Computed values

Compound & Symmetry & System & Functional & Remark & Result & lab value \\
\hline
trigonal Pd3Ag6Sn2Bi & P3m1 & - & PET-OMat-S (machine-learned potential) & - & lowest optical phonon at the zone centre (negative if imaginary) 19.34 cm⁻¹ & - \\
monoclinic GaAl3P2Sb2 & Cm & under biaxial strain of +3% in the (001) plane, other dimensions fixed & AM05 & - & calculated band gap 0.15 eV & - \\
monoclinic Cd3MgS2Te2 & Pm & - & HSE & - & formation energy -0.75 eV/atom & - \\
tetragonal Sc2Ti2Ni7Pd5 & I-42m & +1.5% equibiaxial strain in (001) & r²SCAN & - & lattice constant a 5.395 Å; lattice constant c 14.88 Å; density 8.652 g/cm³; mean distance to the nearest neighbour 2.626 Å; shortest distance from Ni to its first shell of neighbours 2.602 Å; longest distance from Ni to its first shell of neighbours 2.743 Å & - \\
wurtzite CdSe & P63mc & +1.2% [1-100] uniaxial strain & Stillinger-Weber (force field) & - & volume 27.8 Å³/atom & unstrained CdSe (P63mc): volume 28.05 Å³/atom (diffraction) \\
2H-NbS2 & - & -2% [11-20] uniaxial strain & GFN1-xTB (tight binding) & doubtful: this method may have relaxed the cell to another structure than the given one & density of states within about 0.2 eV of the Fermi level 1.344 states/eV per atom; energy relative to the unstrained cell 0.327 meV/atom; uniaxial stress, positive in tension -1.688 GPa & - \\
trigonal Zr2PdLi3Al2 & P3m1 & - & MACE-MPA-0 (machine-learned potential) & - & volume 17.3 Å³/atom & - \\
orthorhombic Hg2SeTe & I212121 & - & Stillinger-Weber (force field) & - & volume 30.8 Å³/atom & - \\
monoclinic VSn2S4Se2 & C2/m & - & rVV10 & - & density 4.576 g/cm³; mean distance to the nearest neighbour 2.535 Å; lattice constant a 13.40 Å; lattice constant b 3.637 Å; lattice constant c 8.733 Å; β of the conventional cell 101.7 ° & - \\
orthorhombic CdHg3MgSe5 & Imm2 & under an applied pressure of 1.5 GPa & r²SCAN & doubtful & extinction coefficient at 589 nm 0.527 & - \\
rhombohedral VZrCN & R3m & +1% [0001] uniaxial strain & r²SCAN & - & mean transverse strain -0.239 % & - \\
CHN5Te3 & Cc & - & rVV10 & - & mean distance from the Te site to its first shell of neighbours 2.222 Å & - \\
trigonal RbFeO6I & P312 & under an applied pressure of 5 GPa & GGA-PBEsol & doubtful: the gap is so narrow that the bands may be crossed or inverted & calculated band gap 0.14 eV & - \\
tetragonal YCrCo6 & P4/mmm & - & GGA-PBEsol & doubtful & elastic constant C44 86.82 GPa; Poisson's ratio (Hill average) 0.308; longitudinal speed of sound in a polycrystal 5.699 km/s; transverse speed of sound in a polycrystal 3.005 km/s; elastic Debye temperature 437.7 K & - \\
SnSiO4 & Cc & +1.5% shear strain between [001] and [010] & r²SCAN & - & mean distance to the nearest neighbour 1.670 Å; shortest distance from O to its first shell of neighbours 1.605 Å; longest distance from O to its first shell of neighbours 1.641 Å & - \\
monoclinic C5FeS5 & C2/c & - & MGGAC & - & mean electron effective mass 4.54 m_e & - \\
tetragonal Ru2CuAl4 & I4/mmm & - & HSE & - & density of states within about 0.2 eV of the Fermi level 0.298 states/eV per atom & - \\
monoclinic Ag2ZnSiS4 & Pc & - & GGA-PBEsol & - & calculated band gap 1.64 eV & optical gap 3.28 eV \\
La4AsTe3 & Cmmm & - & r²SCAN & - & formation energy -1.88 eV/atom & - \\
monoclinic PtPdGeSi & Pm & +1% [001] uniaxial strain & SevenNet-l3i5 (machine-learned potential) & - & volume 16.1 Å³/atom & - \\
SnHfS2Se2 & - & two-dimensional crystal & HSEsol & - & electron affinity 6.28 eV & - \\
MgCd3Se3Te & Amm2 & on the lattice of MgZn3Se3Te & HSE & doubtful: a control may not isolate what it is meant to, or may not be quite as described & calculated smallest direct gap 1.784 eV; hole mass (harmonic mean over directions) 0.318 m_e & - \\
cubic CsSrH3 & Pm-3m & +2% [001] uniaxial strain, lateral dimensions fixed & HSE06@PBE & - & calculated band gap 3.80 eV & - \\
orthorhombic SiCoGe & Pnma & +1% [010] uniaxial strain & N12 & - & volume 13.4 Å³/atom & - \\